Formula	Symmetry	Case	Theory	Remark	Result	experimental value
Ga2GeSiO7	Cm	-	DFT-PBEsol	-	mean distance from the Ga site to its 6 nearest neighbours 2.030 Å	-
MgHfTiO5	Amm2	-1.2% uniaxial strain along [001]	DFT-PBEsol	-	longest distance from Hf to its first shell of neighbours 2.202 Å; mean transverse strain 0.374 %	-
ZnSiN<sub>2</sub>	No. 160	-	DFT-PBE	-	volume 10.8 Å³ per atom	-
WGa<sub>2</sub>B<sub>2</sub> (tungsten gallium boride)	No. 44	(100) biaxial strain, ε = -2.4%	DFT-PBE	-	longest distance from B to its first shell of neighbours 1.700 Å; strain normal to the (100) plane 1.696 %	-
SiGe	Pmma	-	HSE06@PBE	-	calculated band gap 0.86 eV	Si0.5Ge0.5 (alloy, amorphous): optical gap = 1.45 eV (film, hydrogenated a-Si,Ge:H, about 50 at.% Ge, glow discharge, Tauc plot)
CsCl-type LiAg	No. 221	-	PBE+D3(BJ)	-	bulk modulus 56 GPa	-
Al<sub>3</sub>P<sub>2</sub>As	No. 156	-	revTPSS	-	volume 21.4 Å³ per atom	-
zinc blende BeSe	-	-	SCAN	without LO-TO splitting	highest zone-center phonon 503 cm⁻¹	BeSe (F-43m): highest zone-centre phonon = 501 cm⁻¹ (film, Raman scattering)